hexagonal WC (P-6m2), -4.5% biaxial strain in the (0001) plane, other dimensions held by DFT-PBEsol (remark: without LO-TO splitting) → top zone-centre optical mode 695 cm-1
Hf1 O4 Si1 (C2, #5) by PBE+U → atomic volume 22.1 A^3/atom; vs experimental value: Hf1 O4 Si1 (I41/amd): volume 10.73 Å³/atom (diffraction)
cuprite-type Ag2O, biaxial ε∥ = +1.6%, (110) plane by DFT (r2SCAN) → atomic volume 17.9 A^3/atom; vs experimental value: unstrained Ag2O (Pn-3m): volume 17.98 Å³/atom (diffraction)
SiO2 (C2/c) by DFT-PBE → lowest zone-centre optic mode frequency (negative when imaginary) 60.73 cm-1, average high-frequency dielectric constant 2.202; vs experimental value: SiO2 (phase not stated): electronic permittivity 2.37
In1 O3 Sc1 (Pm-3m, #221) by SevenNet-0 (machine-learned potential) → isotropic aggregate VP 5.542 km s⁻¹, polycrystalline transverse sound velocity 2.163 km s⁻¹, Debye characteristic temperature from elastic data 306.1 K
Zn3SeTe2 (C222) by DFT (r2SCAN) (remark: doubtful) → directional harmonic mean hole mass ⟨1/mh*⟩⁻¹ 0.340 m_e
L12 ScPt3 (Pm-3m) by DFT (r2SCAN) → bulk modulus B 220 GPa
Pb2SSe (P4/mmm) by SevenNet-0 (machine-learned potential) → lowest zone-centre optic mode frequency (negative when imaginary) -45.49 cm-1
Na1 S1 (F-43m, #216) by PET-OMat-S (machine-learned potential) → relative energy E_rel (reference: P63/mmc structure) 681.7 meV per atom
Si1 Ti1 (Cmmm, #65) by DFT-PBEsol → atomic volume 14.2 A^3/atom
As4 Nb2 P3 Sb1 Ta2 (Cm, #8), biaxial ε∥ = -0.5%, (010) plane by DFT-PBEsol → longest Sb–neighbour distance in the first coordination sphere 2.817 Å, lattice strain perpendicular to the (010) planes 0.297 %
Fe1 La1 Se3 (Pm-3m, #221), lattice fixed to that of LaFeS3 by DFT (LDA) → magnetic moment 0.33 Bohr magnetons per atom
Al1 In3 P4 (Pmm2, #25) by DFT-PBEsol → polycrystalline transverse sound velocity 2.865 km s⁻¹, Debye characteristic temperature from elastic data 329.8 K
TiMoP (Pmn21) by DFT-PBEsol → electronic density of states near the Fermi level (within about 0.4 eV) 0.576 states/eV per atom
Al1 Li1 Nb2 O6 (Pmm2, #25), at a pressure of 8 GPa by DFT (r2SCAN) → atomic volume 10.8 A^3/atom
Mo1 Se1 Te1, nanosheet by DFT-PBEsol → electron affinity χ 3.84 eV